Calculated properties

[PBE+D3(BJ)] ordered In₀.₇₅Ga₀.₂₅S in No. 8: ΔH_f = -0.60 eV per atom
[r2SCAN] I₂K₂Na₂O in No. 139 (remark: doubtful: it includes the strain energy of another functional's geometry): ΔH_f = -1.50 eV per atom
[SevenNet-0 (machine-learned potential)] Co₄HfSi₄Zr in No. 12: ΔH_f = -0.81 eV per atom
[SCAN] O₆SnSr₂Zr in No. 225: ΔH_f = -3.10 eV per atom
[PBEsol] HfWO5 in Amm2: ΔH_f = -2.69 eV per atom
[MACE-MPA-0 (machine-learned potential)] Br₃Cl₃Cs₂Sn₂ in No. 115: ΔH_f = -1.48 eV per atom
[PBEsol] HgMn₃STe₃ in No. 156: ΔH_f = -0.02 eV per atom
[PBE] rock-salt PSn in No. 225: ΔH_f = -0.03 eV per atom
[LDA] Br₃CsHg in No. 194 (remark: doubtful: it includes the strain energy of another functional's geometry): ΔH_f = -1.30 eV per atom
[vdW-DF-cx] zinc-blende SbSn: ΔH_f = 0.26 eV per atom
[revPBE+D3(BJ)] β-N₄Si₃ (remark: doubtful: it includes the strain energy of another functional's geometry): ΔH_f = -1.18 eV per atom [observed: formation enthalpy = -828 kJ/mol (powder, 298.15 K, fluorine combustion calorimetry)]
[MACE-MPA-0 (machine-learned potential)] HfO₆Pb₂Sn in No. 99: ΔH_f = -2.13 eV per atom
[r2SCAN] Zr2Ti2CN3 in R-3m: ΔH_f = -1.73 eV per atom
[LDA] MoS₃TeW in No. 156 (remark: doubtful: it includes the strain energy of another functional's geometry): ΔH_f = -0.77 eV per atom
[PBE] Al₆As₈BGa in No. 111: ΔH_f = -0.35 eV per atom
[LDA] antiperovskite Cr₃GaN: ΔH_f = -0.48 eV per atom
[r2SCAN] LiPd₂Sn in No. 225: ΔH_f = -0.65 eV per atom
[PBE] MoSSe₃W in No. 8 (remark: doubtful: it includes the strain energy of another functional's geometry): ΔH_f = -0.66 eV per atom
[PBE+D3(BJ)] AlB2-type CaSi₂: ΔH_f = -0.37 eV per atom [observed: CaSi2 (C12, R-3m): formation enthalpy = -151 kJ/mol (298 K)]
[TPSS] Ti3MoAl8 in Amm2 (remark: doubtful: it includes the strain energy of another functional's geometry): ΔH_f = -0.38 eV per atom
[r2SCAN] GeSi2 in P3m1: ΔH_f = 0.03 eV per atom
[PBEsol] Hg₂Mg₂S₃Se in No. 156: ΔH_f = -0.77 eV per atom
[r2SCAN] Sc3AlO6 in Cm (remark: doubtful: it includes the strain energy of another functional's geometry): ΔH_f = -3.58 eV per atom
[MS2] Mo₂Se₃Sn₂Te₅ in No. 156 (remark: doubtful: it includes the strain energy of another functional's geometry): ΔH_f = -0.17 eV per atom
[PET-OMAD-S (machine-learned potential)] C₃GePb₄ in No. 8: ΔH_f = 0.79 eV per atom
[PBE] WTa3O8 in Cmmm: ΔH_f = -2.39 eV per atom
[LDA] β-Ge3N4 in P63/m: ΔH_f = -0.33 eV per atom [observed: Ge3N4 (phase not stated): formation enthalpy = -65.3 kJ/mol (298 K)]
[PBE+D3(BJ)] AlAsGaSb in No. 25: ΔH_f = -0.20 eV per atom
[PW91] Pb2SnTi3O9 in P4/mmm (remark: doubtful: it includes the strain energy of another functional's geometry): ΔH_f = -2.34 eV per atom
[PBE] Cd₂F₆Sn in No. 65: ΔH_f = -2.19 eV per atom
[PBE] Hf3Zr2N5 in R-3m: ΔH_f = -1.69 eV per atom
[PBE] BaCaSn2O6 in P4/mmm: ΔH_f = -2.10 eV per atom